Calculations on KRe2P2 [No. 139] with r2SCAN yield a magnetic moment of 0.00 μB/atom.
With r²SCAN+U, we obtain for Rb3Fe5O9 [No. 164] a density of 5.06 g/cm³ and an energy above competing phases of 83 meV/atom.
With r2SCAN, we obtain for Cs3TaTe4 [No. 161] a volume of 49.0 Å³/atom.
Calculations on Sr2Zn2ZrN4 [No. 166] with HSE06 yield a calculated least direct gap of 2.43 eV.
Experimentally, VO (Fm-3m) has a volume of 8.57 Å³/atom (diffraction). With r²SCAN+U+rVV10, we obtain for VO [No. 156] a volume of 10.2 Å³/atom.
Calculations on Tl3F7 [No. 15] with r²SCAN+rVV10 yield a density of 7.52 g/cm³ and a cohesive energy of 3.33 eV/atom.
Calculations on Mn4Ir4H [No. 123] with r2SCAN yield a density of 14.75 g/cm³, a cohesive energy of 5.23 eV/atom and a states at Fermi level of 0.575 per eV per atom.
Calculations on Li2NiFe2O5 [No. 63] with r²SCAN+U yield a largest atomic moment of 3.94 μB, a magnetisation of 0.00 T and a lead of parallel spins over the best other order of -151 meV per magnetic atom.